DFT results

| formula | symmetry | case | theory | remark | result | observed |
|---|---|---|---|---|---|---|
| Ba2ZrSnO6 | P4/mmm | +3% uniaxial strain along [001] | r²SCAN | - | energy relative to the unstrained cell 9.417 meV/atom; uniaxial stress, positive in tension 6.814 GPa | - |
| Fe2PtNi | Pmmm | - | GGA-PBEsol | - | energy of formation -0.12 eV/atom | - |
| trigonal magnesium cadmium telluride (MgCdTe2) | P3m1 | ε_biax = +0.75% in the (0001) plane | GGA-PBEsol | - | hole mass (harmonic mean over directions) 0.366 m_e; energy relative to the unstrained cell 0.696 meV/atom; mean in-plane stress, positive in tension 0.493 GPa | - |
| W2Nb2Se7Te | Pm | -1.5% biaxial strain in the (001) plane | GGA-PBE | - | density of states within about 0.4 eV of the Fermi level 0.467 states/eV per atom | - |
| hcp silver | - | - | r²SCAN | doubtful: the k-mesh, or the interpolation on it, may be too coarse | lattice constant c 4.734 Å; mean distance to the nearest neighbour 2.903 Å; shortest distance from Ag to its first shell of neighbours 2.903 Å; longest distance from Ag to its first shell of neighbours 2.911 Å | a = 2.93, c = 4.79 Å (diffraction) |
| SnGe5 | C2/m | +1% biaxial strain in the (001) plane | LDA | - | energy relative to the unstrained cell 1.962 meV/atom; mean in-plane stress, positive in tension 1.301 GPa | - |
| orthorhombic sodium platinum oxide (Na2PtO2) | Immm | +1.5% axial strain in the [001] direction | GGA-PBE | - | static permittivity 9.6 | - |
| Ba2OTe | P3m1 | at 1.5 GPa | HSE06@PBE | - | calculated smallest direct gap 1.819 eV | Ba2OTe (P4/nmm) at ambient pressure: optical gap = 3.0 eV (approximate value) |